Computed values

DFT (LDA) run on ordered Cd0.5Zn0.5Te (R3m, #160) finished: theoretical widest DOS gap near the Fermi level EF = 0.458 eV, theoretical energy gap between occupied and unoccupied states = 0.458 eV
DFT (PBEsol) run on Hf3Ti3C2N4 (Cm, #8), tin-on-titanium substitution (Sn_Ti) (next to 1 C and 5 N), 1-in-9 replacement finished: energy of substitution = 5.95 eV
DFT (PBE) run on TiNbGe4 (Amm2, #38) finished: length of lattice vector a = 3.747 Å, unit cell dimension b = 3.709 Å, lattice parameter c = 14.40 Å, theoretical density = 7.157 g/cm³, average nearest-neighbour interatomic distance = 2.651 Å, smallest interatomic separation = 2.608 Å
SevenNet-0 (machine-learned potential) run on perovskite calcium manganite (Pnma, #62), (100) surface plane, 5.3 Å thick film (remark: not the ground state) finished: specific surface energy = 0.87 J m-2
PET-OMAD-S (machine-learned potential) run on Mo2WS3Te3, 2D form finished: average two-dimensional elastic modulus E2D = 108.9 N/m
DFT (PBEsol) run on hcp Tc (P63/mmc) finished: volume = 14.0 Å³/atom [experiment: volume = 14.30 Å³/atom (diffraction)]
DFT (PBE) run on Na3Pb2 (C2/m, #12), (110) surface plane, 10.1 Å thick film (remark: doubtful: it includes the strain energy of another functional's geometry) finished: specific surface energy = 0.19 J m-2
DFT (r2SCAN) run on Mg2Zn5O7 (R3m), neutral O vacancy (site 6 of 7), 42-atom cell finished: average outward relaxation of the first-neighbor shell around the defect = -0.131 Å, largest displacement magnitude among host-lattice atoms = 0.177 Å
GFN1-xTB (tight binding) run on Si2CGe (R3m, #160) finished: electronic density of states near the Fermi level (within about 0.4 eV) = 0.162 states/eV per atom
PET-MAD-S 1.6+D3(BJ) (machine-learned potential) run on TlGaGe2Te2 (R3m, #160) (remark: without LO-TO splitting) finished: highest Γ-point phonon frequency = 276 1/cm
DFT (PBE) run on TiNbRu2 (Fm-3m), Mo substituting for Ti, 25% Mo finished: length of lattice vector a = 6.260 Å, average distance from the dopant site to its 8 nearest neighbors = 2.762 Å, lattice volume change on a per-atom basis = 0.191 %
DFT (PBE) run on hexagonal La2O3 (P-3m1), (0001) surface, 12.4 Å film finished: specific surface energy = 0.64 J m-2
DFT (PBE) run on RuNi (R-3m, #166) finished: length of lattice vector a = 2.619 Å, lattice parameter c = 12.62 Å, theoretical density = 10.62 g/cm³, average nearest-neighbour interatomic distance = 2.590 Å, smallest interatomic separation = 2.590 Å
HSEsol run on Al2CO (aluminum monoxycarbide) (P-6m2, #187), (11-20) surface plane, 3.5 Å thick film finished: theoretical lowest direct bandgap = 3.540 eV
r2SCAN+D3(BJ) run on ordered MoS1.5Se0.5 (P2_1/m, #11), 2D form, 1L nanosheet finished: average nearest-neighbour interatomic distance = 2.420 Å, thickness t measured between outermost atomic centres = 3.264 Å, length of lattice vector a = 3.204 Å, unit cell dimension b = 5.544 Å
DFT (r2SCAN) run on SrZn2P2 (P-3m1, #164), copper-on-zinc substitution (Cu_Zn), 1-in-12 replacement finished: energy of substitution = 0.90 eV